Simulation summary

crystal & space group & case & functional & compression modulus [GPa] & experiment \\
\hline
Mn2Pt3Ni3 & Pmmm & - & MACE-MPA-0 (machine-learned potential) & 206 & - \\
Al3P2As & I-4m2 & - & PBE+D3(BJ) & 83 & - \\
LiIn$_{3}$ & Pm$\bar{3}$m & fixed YIn$_{3}$ cell & PBE & 26 & - \\
CaCuO2 & P4/mmm & - & SevenNet-0 (machine-learned potential) & 114 & bulk modulus 96 GPa \\
nevskite (BiSe) & P-3m1 & - & r2SCAN+D4 & 36 & - \\
cubic PbHfO$_{3}$ & Pm$\bar{3}$m & - & CHGNet 0.3.0 (machine-learned potential) & 170 & PbHfO3 (orthorhombic perovskite, Pbam): bulk modulus 142 GPa \\
HgZnSeTe & R3m & - & PBE & 41 & - \\
In2GaAlS6 & P-6m2 & - & MACE-MPA-0+D3(BJ) (machine-learned potential) & 91 & - \\
diamond cubic Si & Fd-3m & - & revPBE & 86 & bulk modulus 100 GPa (single crystal, 298 K, from single-crystal elastic constants) \\
Cs$_{3}$Sr & Pm$\bar{3}$m & fixed Rb$_{3}$Sr cell & PBEsol & 5 & - \\
TlSe & I4/mcm & - & LDA & 35 & bulk modulus 26.8 GPa (TlSe type (TlSe I), polycrystal, 298 K, high-pressure X-ray diffraction) \\
hexagonal close-packed Ir & - & - & vdW-DF & 299 & Ir (Fm-3m): bulk modulus 362 GPa \\
La4BiSb & Cmmm & - & SevenNet-l3i5 (machine-learned potential) & 51 & - \\
Ti$_{4}$VCN$_{4}$ & R3m & - & SevenNet-l3i5 (machine-learned potential) & 279 & - \\
CdHgSTe & R3m & - & PBE & 40 & - \\
Ni & Fm-3m & - & LDA & 259 & bulk modulus 186 GPa \\
BaSnSO6 & F-43m & - & PBE & 118 & - \\
LiMg2Zn & Fm-3m & on the lattice of LiMg2Hg & PBE & 29 & - \\
SrPbTi$_{2}$O$_{6}$ & I4mm & - & PBE & 73 & - \\
CaGe$_{2}$ & P$\bar{3}$m1 & - & LDA & 57 & - \\
Al$_{4}$PAsSb$_{2}$ & P3m1 & - & PET-MAD-S 1.6 (machine-learned potential) & 61 & - \\
CaSrSn$_{2}$O$_{6}$ & Pmm2 & - & PBE & 125 & - \\
Ti$_{2}$N$_{2}$S & Cmc2$_{1}$ & - & SevenNet-l3i5+D3(BJ) (machine-learned potential) & 39 & - \\
L12 ScIn$_{3}$ & - & - & PBEsol & 66 & - \\